| formula | symmetry | case | experiment | theory | remark | result |
|---|---|---|---|---|---|---|
| Cs3AgO | P63/mmc | -3% biaxial strain in the (10-10) plane, other dimensions held | - | LDA | doubtful | electron band mass 0.48 m_0 |
| sodalite-type MgO | - | - | MgO (Fm-3m): volume = 9.34 Å³/atom (296 K, diffraction) | PET-MAD-S 1.6+D3(BJ) (machine-learned potential) | - | volume 14.3 Å3/atom |
| CdHgSe2 | P3m1 | - | - | PBEsol | - | D_calc 6.822 g/cc; avg. NN distance rNN 2.647 Å; a-axis length 4.329 Å; length of lattice vector c 7.062 Å; mean bond length between the Se site and its 4 nearest neighbours 2.650 Å |
| terbium thallium vanadium oxide (Tb2Tl2V2O7) | P-3m1 | - | - | PBE+U | - | formation energy -2.35 eV atom⁻¹ |
| barium zirconium tin oxide (Ba2ZrSnO6) | P4/mmm | - | - | MACE-MPA-0 (machine-learned potential) | - | lowest Γ-point phonon frequency excluding acoustic modes (imaginary reported as negative) 79.60 cm^-1 |
| TiMg2GeO6 | R3 | - | - | PBE | - | electron band mass 1.37 m_0 |
| Pb6S5Se | C2/m | - | - | PBEsol | doubtful: the gap is so narrow that the bands may be crossed or inverted | calculated Eg 0.14 eV |
| zirconium niobium titanium silicide (Zr3NbTi4Si8) | Pmm2 | -0.8% isotropic strain within the (001) plane | - | PBE | - | N(E) within ~0.4 eV of EF 0.582 states/eV per atom; total energy per atom referenced to zero strain 1.639 meV per atom; half-trace of the in-plane stress tensor (compression negative) -2.005 GPa |
| intermetallic Nb3V3Sn2 | R32 | +0.8% isotropic strain within the (0001) plane | - | MACE-MPA-0 (machine-learned potential) | - | volume 17.6 Å3/atom |
| Zn7S4Se3 | R3m | R3m order with 29% unlike pairs | - | PET-MAD-S 1.6 (machine-learned potential) | - | volume 20.9 Å3/atom |
| L10 NiFe | P4/mmm | under uniaxial strain of -1% in the [110] direction | unstrained NiFe (tetrataenite, P4/mmm): density = 8.275 g/cm³ (calculated from cell); unstrained NiFe (tetrataenite, tetraauricupride type, P4/mmm): a = 2.533, c = 3.582 Å (primitive tetragonal cell, Z=1) | PBEsol | - | a-axis length 2.461 Å; length of lattice vector c 3.543 Å; D_calc 8.863 g/cc; avg. NN distance rNN 2.461 Å; d_min(Fe–first shell) 2.461 Å; longest Fe–X distance (X = first-shell neighbor) 2.493 Å |
| CsCl-type LiAg | Pm-3m | - | - | PBE | doubtful | average vF 8.932 10⁵ m/s |